Simulation summary

At the DFT (r2SCAN) level, tetragonal CdPt₅Co₄ (space group P4/mmm, no. 123) (with the lattice vectors of Co₄Pt₅Zn) shows an average DOS within approximately ±0.2 eV of the Fermi level of 0.709 states/eV per atom, a spin polarization around the Fermi energy of -60.59 %, a largest single-site spin moment (m_max) of 2.167 μB and an orbital contribution to the magnetic moment of the most magnetic element of 0.106 μB.
At the rev-vdW-DF2 level, monoclinic H₂VO₃ (space group C2/c, no. 15) (ferromagnetic configuration) shows a largest single-site spin moment (m_max) of 1.018 μB.
At the DFT (r2SCAN) level, triclinic Au₃AgO₄ (space group P-1, no. 2) (ordering with P-1 symmetry, 43% of pairs unlike) shows an average DOS within approximately ±0.4 eV of the Fermi level of 0.365 states/eV per atom and a total energy minus that of the P-1 configuration in which 46% of pairs are unlike of 3.391 meV per atom.
According to DFT (r2SCAN), Sr2Au2PAs (space group P-6m2) (+1.2% uniaxial strain along [11-20]) has an average lateral strain of -0.322 %.
At the RPA@r2SCAN level, tetragonal GaNi₂W (space group P4/mmm, no. 123) shows an E_f of -0.13 eV/atom.
At the WC level, trigonal MgSr₂Te₃ (space group P-3m1, no. 164) (ordering with P3m1 symmetry, 33% of pairs unlike) (remark: doubtful: it includes the strain energy of another functional's geometry) shows a total energy minus that of the P-3m1 configuration in which 33% of pairs are unlike of -0.006 meV per atom.
According to optB88-vdW, rhombohedral Cu₃AuMg₂ (space group R-3m, no. 166) has a volume per atom of 15.5 Å³ per atom.
At the DFT (r2SCAN) level, InAlO3 (space group R3c) (-1% biaxial strain in the (0001) plane) shows a volume per atom of 10.0 Å³ per atom.
According to PET-MAD-S 1.6+D3(BJ) (machine-learned potential), orthorhombic Al₂OTe₂ (space group Imm2, no. 44) (remark: doubtful: it relaxed to a cell whose proportions differ from the given one's by over 8%) has a Hill-averaged shear modulus GH of 20.20 GPa, a Young's modulus E in the Hill approximation of 46.68 GPa, a Poisson's ratio (Voigt–Reuss–Hill average) of 0.155, a vL (polycrystal) of 3.497 km/s, an aggregate shear-wave velocity VS of 2.233 km/s and a Debye characteristic temperature from elastic data of 244.6 K.
At the HSE12s level, cubic AlCoRhMn (space group F-43m, no. 216) shows a theoretical band-gap energy of 0.00 eV.
At the DFT (r2SCAN) level, rhombohedral Sb₆TeO₁₂ (space group R-3, no. 148) (remark: doubtful) shows a harmonic mean of the directional hole effective masses of 2.077 m_e.
At the DFT (r2SCAN) level, Zr2Co2Ni (space group Immm) (+1.6% biaxial strain in the (001) plane) shows an average DOS within approximately ±0.2 eV of the Fermi level of 1.091 states/eV per atom, an energy relative to the unstrained structure of 4.234 meV per atom and an average in-plane normal stress (+ tensile, − compressive) of 2.910 GPa.
At the PET-OMat-S (machine-learned potential) level, rhombohedral Cd₂Ni₃Y₃N₂ (space group R-3m, no. 166) (remark: without LO-TO splitting) shows a highest phonon wavenumber at q = 0 (without LO–TO splitting) of 527 cm^-1.
At the SOGGA level, tetragonal Lu₂Ba₂O₅ (space group P4/mmm, no. 123) shows a harmonic mean of the directional hole effective masses of 1.521 m_e, a Hill-averaged shear modulus GH of 26.93 GPa, a Young's modulus E in the Hill approximation of 74.41 GPa, a C11 of 152.5 GPa and a C12 of 146.8 GPa.
According to mBJ, monoclinic CaSrP₄O₈ (space group Cm, no. 8) has a theoretical direct gap Eg,dir of 4.941 eV.
At the HSEsol level, trigonal Bi₂SiN₂O₂ (space group P-3m1, no. 164) (with the lattice vectors of Bi₂CN₂O₂) shows a lowest photon energy hν with α ≥ 10 μm⁻¹ of 1.982 eV, a reflectance at 589 nm of 28.58 %, a refractive index at 589 nm of 3.179, an extinction coefficient κ (λ = 589 nm) of 0.586, a refractive index at 193 nm of 2.556 and an extinction coefficient κ (λ = 193 nm) of 1.612.
According to DFT-PBEsol, Ba4YBiO8 (space group Cmmm) (on the lattice of Ba4YSbO8) has a theoretical band-gap energy of 1.90 eV.
At the r2SCAN+D3(BJ) level, trigonal PtSn₂S₆ (space group P-3m1, no. 164) shows a volume per atom of 21.5 Å³ per atom.
At the AM05 level, cubic GaMn₂Re (space group Fm-3m, no. 225) shows a bulk modulus of 288 GPa.
According to mBEEF, Ca5BiPO2 (space group Cm) has a theoretical direct gap Eg,dir of 1.904 eV.
At the MACE-MPA-0 (machine-learned potential) level, Fe2Al3 (space group P-3m1) (remark: not the ground state) shows a bulk modulus of 113 GPa.
At the BEEF-vdW level, tetragonal AlNiCo (space group I4mm, no. 107) shows an average DOS within approximately ±0.2 eV of the Fermi level of 1.386 states/eV per atom, a mean Fermi velocity ⟨vF⟩ of 1.877 10⁵ m/s, a spin polarization around the Fermi energy of -65.93 %, a largest single-site spin moment (m_max) of 1.083 μB, a spin-orbit-induced magnetic anisotropy energy (positive for an easy axis) of -0.159 meV per atom and a magnetocrystalline anisotropy energy per unit volume (positive values favor an easy axis) of -2.166 MJ/m³.
At the DFT (r2SCAN) level, orthorhombic AlFeSi₂ (space group Cmcm, no. 63) shows a lattice constant a of 3.477 Å, a b lattice parameter of 8.325 Å, a c lattice constant of 7.071 Å, a density of 4.510 g/cm³ and a mean nearest-neighbour distance of 2.350 Å.
At the rSCAN level, cubic LaP₂ (space group Fm-3m, no. 225) shows a volume per atom of 26.6 Å³ per atom. Measurements on LaP2 (Cc) find a volume of 22.77 Å³/atom (diffraction).